Q: What does DFT (r2SCAN) give for Ti5As6 (P-31c)?
A: The density is 5.53 g/cm³, the energy above competing phases is 43 meV/atom, the cohesive energy is 4.61 eV/atom and the states at Fermi level is 0.46 per eV per atom.

Q: What does DFT (r2SCAN) give for LaRhZn (Pnma)?
A: The magnetic moment is 0.00 μB/atom.

Q: What does r²SCAN+rVV10 give for KSi2O4Br (R-3m)?
A: The density is 2.47 g/cm³, the energy above competing phases is 77 meV/atom and the cohesive energy is 5.64 eV/atom.

Task: estimate the DFT (r2SCAN) result for KMnS2 (I-4m2).
Answer: density 2.83 g/cm³, energy above competing phases 120 meV/atom, cohesive energy 3.56 eV/atom and states at Fermi level 0.41 per eV per atom

Q: What does hybrid DFT (HSE06) give for AlBO3 (P21/c)?
A: The magnetic moment is 0.00 μB/atom.

Q: What does r²SCAN+U give for Ac2CoTiO6 (C2/m)?
A: The volume is 12.8 Å³/atom.

Q: What does DFT (r2SCAN) give for Yb2FeP2 (Cmc21)?
A: The formation energy is -1.11 eV/atom.

Q: What does hybrid DFT (HSE06) give for NaNbN2 (R-3m)?
A: The theoretical least direct gap is 2.22 eV.

Task: estimate the hybrid DFT (HSE06) result for Ag3BiI6 (C2/m).
Answer: theoretical least direct gap 2.20 eV

Task: estimate the r²SCAN+U result for CsMnVO4 (I-4).
Answer: volume 20.6 Å³/atom

Q: What does DFT (PBE) give for Y2CH2 (P-3m1)?
A: The bulk modulus is 95 GPa.

Experiment gives LiBO2 (P21/c) an optical gap of 7.56 eV (vacuum-UV transmission cutoff).
Q: What does evGW0 from r²SCAN give for gamma-LiBO2?
A: The least direct gap by evGW0 is 11.23 eV.

Task: estimate the r²SCAN+rVV10 result for RbSr2Br5 (I4/mcm).
Answer: magnetic moment 0.00 μB/atom

Task: estimate the DFT (r2SCAN) result for Fe2BeAl (I4/mmm).
Answer: volume 11.4 Å³/atom

Task: estimate the r²SCAN+rVV10 result for Cs2FeO4 (P-3m1).
Answer: volume 21.0 Å³/atom

Q: What does DFT (r2SCAN) give for Lu2AuO2Br3 (P21/m)?
A: The density is 7.82 g/cm³ and the cohesive energy is 5.01 eV/atom.